Calculated properties

1. gallium scandium nitride GaScN2 (space group No. 12): DFT-PBEsol lowest optical phonon at the zone centre (negative if imaginary) 81.37 cm⁻¹
2. hafnium thorium fluoride HfThF8 (space group No. 119): DFT-HSE06 energy of formation -4.07 eV per atom
3. potassium cadmium tin sulfide K2CdSnS4 (space group No. 82), at 2 GPa: DFT-r2SCAN lowest optical phonon at the zone centre (negative if imaginary) 57.06 cm⁻¹, mean electronic relative permittivity 4.379, long-wavelength refractive index (mean over directions) 2.093, birefringence (extraordinary less ordinary index) -0.124
4. HfSn2GeO8 (space group No. 35): optPBE-vdW volume 12.0 Å³ per atom
5. wurtzite InSb (space group P63mc): PBEsol+D3(BJ) (remark: without LO-TO splitting) top optical phonon 183 cm⁻¹ [measured: InSb (F-43m): highest zone-centre phonon = 184.8 cm⁻¹]
6. BSe (space group No. 166): r2SCAN+D3(BJ) density 4.608 g/cm³, mean distance to the nearest neighbour 1.885 Å, lattice constant a 3.251 Å, lattice constant c 21.21 Å, mean distance from the Se site to its 3 nearest neighbours 2.090 Å
7. Nb4CP2N (space group No. 164): PBEsol+DMFT largest lasting moment of a d shell in the paramagnet 0.101 μB, largest instantaneous moment of a d shell 1.687 μB, mass enhancement of the quasiparticles 1.078
8. BaRuAs (space group P4/nmm): DFT-r2SCAN volume 29.2 Å³ per atom
9. SbS2 (space group No. 12): SevenNet-0+D3(BJ) (machine-learned potential) lowest optical phonon at the zone centre (negative if imaginary) 26.67 cm⁻¹
10. Sc-Ta-Zn compound Sc2TaZn6 (space group No. 191): DFT-r2SCAN density 7.560 g/cm³, mean distance to the nearest neighbour 2.592 Å, lattice constant a 7.390 Å, lattice constant c 3.080 Å, mean distance from the Ta site to its 14 nearest neighbours 2.910 Å
11. strontium lead telluride SrPb5Te6 (space group No. 12): optB88-vdW computed band gap 1.02 eV
12. NiAs-type PtSn (space group No. 194): HISS density of states within about 0.2 eV of the Fermi level 0.282 states/eV per atom, mean Fermi velocity 13.39 10⁵ m/s
13. potassium lanthanum oxide KLaO2 (space group No. 194): HISS+SOC computed band gap 5.89 eV
14. InAl2P2As (space group No. 119), -3.6% [110] uniaxial strain, lateral dimensions fixed: DFT-r2SCAN energy relative to the unstrained cell 11.15 meV/atom, uniaxial stress, positive in tension -4.356 GPa
15. Ir-Rh-In compound Ir3RhIn4 (space group No. 229): DFT-HSE06 (remark: doubtful: the cell and its end members may not have kept one structure) energy of mixing from RhIn and IrIn in the Pm-3m structure 0.240 meV/atom
16. cadmium zinc telluride CdZnTe2 (space group No. 156): rVV10 lowest optical phonon at the zone centre (negative if imaginary) -25.17 cm⁻¹
17. Y2AgSi (space group Fm-3m): DFT-PBEsol (remark: without LO-TO splitting) top optical phonon 228 cm⁻¹
18. rubidium potassium hydride Rb4KH5 (space group No. 166), (0001)-plane biaxial strain: -1%: DFT-r2SCAN computed smallest direct gap 3.386 eV
19. La-Pt compound La2Pt (space group No. 140): DFT (LDA) energy of formation -0.71 eV per atom
20. Zr-Ir-Cu-In compound ZrIrCuIn (space group No. 216): LDA+SOC density of states within about 0.2 eV of the Fermi level 0.711 states/eV per atom, mean Fermi velocity 3.441 10⁵ m/s
21. cadmium zinc tin selenide CdZnSnSe4 (space group No. 82), (001)-plane biaxial strain: +1%: DFT-r2SCAN volume 27.7 Å³ per atom
22. indium gallium aluminum nitride In2Ga2AlN5 (space group No. 160): DFT-PBEsol volume 12.8 Å³ per atom
23. magnesium bismuth hafnium oxide MgBi2HfO6 (space group No. 146), applied [11-20]–[0001] shear of +1.5%: DFT-r2SCAN lowest optical phonon at the zone centre (negative if imaginary) 68.34 cm⁻¹
24. Y6C3Se2S (space group C2/m), at 1.5 GPa: r2SCAN+SOC volume 19.6 Å³ per atom
25. yttrium lutetium tungsten oxide Y4Lu2WO12 (space group No. 2): DFT-PBEsol (remark: doubtful) mean electron mass 3.93 electron masses
26. strontium copper antimonide SrCuSb (space group No. 187), in the SrPtSb lattice: DFT-PBEsol density of states within about 0.2 eV of the Fermi level 0.229 states/eV per atom, mean Fermi velocity 3.654 10⁵ m/s, Drude plasma energy (mean over directions) 1.900 eV, Drude plasma energy (in the basal plane) 2.096 eV, Drude plasma energy (along c) 1.429 eV, resistivity times mean free path, ρλ (mean over directions) 63.92 10⁻¹⁶ Ω m²
27. CsRbAu2Cl2F4 (space group No. 8): DFT-r2SCAN energy of formation -1.70 eV per atom
28. barium lutetium oxide Ba3Lu2O6 (space group No. 139): vdW-DF2 computed smallest direct gap 2.364 eV
29. lithium magnesium antimonide LiMgSb (space group No. 186): PBEsol+D3 computed band gap 1.04 eV
30. W-Cu-Al compound WCuAl2 (space group No. 139): DFT (LDA) volume 13.8 Å³ per atom
31. SrMgAlNbO6 (space group No. 216): DD-RSH-CAM onset of strong absorption (10 per μm) 5.679 eV, reflectance at 589 nm 11.34 %, refractive index at 589 nm 2.015, extinction coefficient at 589 nm 0.000, refractive index at 193 nm 3.139, extinction coefficient at 193 nm 1.177
32. lead oxide Pb3O4 (space group No. 55): HSE03 computed smallest direct gap 2.358 eV